RbCeS2 (R-3m): calculated and measured properties

Lattice constant c: lab: 22.8 Å (Guinier powder diffraction) | calculated: DFT (PBEsol) 22.68 Å
Lattice constant a: lab: 4.246 Å (α-NaFeO2 type, X-ray diffraction); 4.249 Å (powder diffraction) | calculated: DFT (PBEsol) 4.163 Å
Volume: lab: 29.77 Å³/atom (293 K, diffraction) | calculated: PET-OMat-S (machine-learned potential) 30.24 Å³/atom; r2SCAN meta-GGA 30.15 Å³/atom; B1WC 29.01 Å³/atom; SevenNet-0+D3(BJ) (machine-learned potential) 28.67 Å³/atom; DFT (PBEsol) 28.37 Å³/atom; SOGGA11 31.9 Å³/atom; HSE06 hybrid DFT 30.07 Å³/atom; BEEF-vdW 30.62 Å³/atom; r2SCAN+rVV10 29.59 Å³/atom; HSE03 30.17 Å³/atom; optB86b-vdW 29.1 Å³/atom; MACE-MPA-0 (machine-learned potential) 30.03 Å³/atom